Simulation summary

* Ba$_{3}$P$_{2}$O$_{2}$Se$_{6}$ (space group P$\bar{3}$m1): r2SCAN+rVV10 ΔH$_{f}$ -1.7 eV/atom
* LaCu$_{3}$Si (space group P4mm): r2SCAN ρ$_{0λ}$ along c 10.41 10⁻¹⁶ Ω m²
* Sc4AsN3 (space group Pm-3m): PBEsol Debye temperature from elastic constants 692.9 K
* NaYOsH$_{6}$ (space group F$\bar{4}$3m): HLE16 calculated smallest valence-to-conduction band gap at the same k-point 3.153 eV
* Ba2Sb2O5 (space group P21/c): DD-PBE0 calculated band-gap energy 3.2 eV
* Zn2Pb2BiAsSb2 (space group P1): PBEsol ΔH$_{f}$ 0.1 eV/atom
* silicon(IV) oxide (SiO$_{2}$) (space group I$\bar{4}$2d), uniaxially strained by +3% along [110]: HSE06 calculated smallest valence-to-conduction band gap at the same k-point 7.447 eV [lab value: unstrained SiO2 (P42/mnm): optical gap 8.75 eV (single crystal, 290 K, optical absorption threshold)]
* strontium carbonate (SrCO$_{3}$) (space group R3m), (11$\bar{2}$0) plane strained biaxially by -2.25%: r2SCAN calculated band-gap energy 5.1 eV
* Hg4ZnSe5 (space group R3m): PET-OMat-S (machine-learned potential) (remark: without LO-TO splitting) ω$_{max}$(Γ) 200 cm^-1
* Ta2GaC MAX phase (space group P63/mmc), +1.2% uniaxial strain along [1-100]: MACE-MPA-0 (machine-learned potential) mean atomic volume 15 Å³/atom
* In$_{2}$Al$_{5}$As$_{4}$P$_{3}$ (space group R3m), +1% (0001) biaxial strain, out-of-plane dimension fixed: r2SCAN mean NN distance 2.459 Å, shortest bond length from In to its first coordination sphere 2.529 Å, maximum distance from In to its first-shell neighbors 2.574 Å
* WInO$_{4}$ (space group P2$_{1}$/c), uniaxially strained by -2.4% along [100]: r2SCAN D(E) averaged from about 0.4 eV below to about 0.4 eV above E$_{F}$ 0.399 states/eV per atom, energy relative to the unstrained structure 3.193 meV atom⁻¹, σ (uniaxial, tension positive) -3.454 GPa
* Cs$_{2}$CaCdSb$_{2}$ (space group P$\bar{4}$m2): PBEsol (remark: without LO-TO splitting) ω$_{max}$(Γ) 201 cm^-1
* Zr$_{2}$Ge (space group I4/mcm): BEEF-vdW ΔH$_{f}$ -0.7 eV/atom
* AgCuHgGeSe$_{4}$ (space group I$\bar{4}$), (100) plane strained biaxially by +1%: PET-MAD-S 1.6+D3(BJ) (machine-learned potential) (remark: without LO-TO splitting) ω$_{max}$(Γ) 254 cm^-1
* LiScPtSn (space group F$\bar{4}$3m): PBEsol on HSE06 bands + spin-orbit coupling isotropically averaged electron mobility μ$_{e}$ at 300 K 21.43 cm² V⁻¹ s⁻¹, mean μ$_{e}$ in the strained plane at 300 K 21.43 cm² V⁻¹ s⁻¹, μ$_{e}$,⊥(300 K) along the strain-plane normal 21.43 cm² V⁻¹ s⁻¹, orientation-averaged mobility of holes at 300 K 164.4 cm² V⁻¹ s⁻¹, average hole mobility in the strained plane at 300 K 164.4 cm² V⁻¹ s⁻¹, component of the hole mobility tensor normal to the strained plane at 300 K 164.4 cm² V⁻¹ s⁻¹
* Cd2Mg2STe3 (space group P3m1): r2SCAN+SOC ΔH$_{f}$ -0.9 eV/atom
* ZrRh$_{2}$Li (space group P4/mmm): HSE06 lowest Γ-point phonon frequency excluding acoustic modes (imaginary reported as negative) 129.2 cm^-1
* Hf$_{2}$TaW$_{2}$N$_{5}$ (space group P3m1), lattice fixed to that of Ti$_{2}$TaW$_{2}$N$_{5}$: HSE06 calculated band-gap energy 0.0 eV
* YAuNi (space group Imma), lattice fixed to that of YPtNi: HSE12s+SOC calculated band-gap energy 0.0 eV
* hexagonal close-packed elemental ruthenium: r2SCAN (remark: doubtful: the k-mesh, or the interpolation on it, may be too coarse) lowest Γ-point phonon frequency excluding acoustic modes (imaginary reported as negative) 197.3 cm^-1
* Heusler TiCo$_{2}$Al (space group Fm$\bar{3}$m), (001) plane strained biaxially by +3.6%: SevenNet-0 (machine-learned potential) lowest Γ-point phonon frequency excluding acoustic modes (imaginary reported as negative) 96.11 cm^-1
* TaIr (space group P4/mmm): MS2 ΔH$_{f}$ -0.6 eV/atom
* NbIrTiAl (space group F$\bar{4}$3m): r2SCAN (remark: not the ground state) lowest Γ-point phonon frequency excluding acoustic modes (imaginary reported as negative) 166.2 cm^-1
* Mg$_{2}$Cd$_{3}$ZnS$_{6}$ (space group C222): PBEsol polycrystalline shear wave velocity 2.251 km s⁻¹, Debye temperature from elastic constants 265.3 K
* Ba$_{2}$Cd$_{2}$O$_{2}$SeTe (space group P3m1): r2SCAN hole effective mass (harmonic mean over directions) 0.390 mₑ
* SrNiSeO6 (space group P312): HSE06 (remark: without LO-TO splitting) ω$_{max}$(Γ) 749 cm^-1
* Mo$_{2}$NbSb (space group P4$_{2}$/mmc): HSE03+SOC D(E) averaged from about 0.2 eV below to about 0.2 eV above E$_{F}$ 0.491 states/eV per atom
* Ga$_{2}$AlP$_{2}$As (space group Imm2), (010) plane strained biaxially by +3%: HSE12 calculated band-gap energy 2.2 eV
* LaScCu2 intermetallic (space group P4/mmm, No. 123): r2SCAN+SOC D(E) averaged from about 0.2 eV below to about 0.2 eV above E$_{F}$ 0.743 states/eV per atom, average v$_{F}$ 4.438 10⁵ m/s
* rubidium magnesium trichloride (RbMgCl$_{3}$) (space group Pm$\bar{3}$m): r2SCAN mean clamped-ion dielectric constant 2.708, directionally averaged long-wavelength refractive index 1.646, birefringence Δn (n$_{e}$ − n$_{o}$) 0.000
* Cu$_{4}$MnSe$_{4}$ (space group I$\bar{4}$2m), at 8 GPa: HSE06 calculated band-gap energy 0.0 eV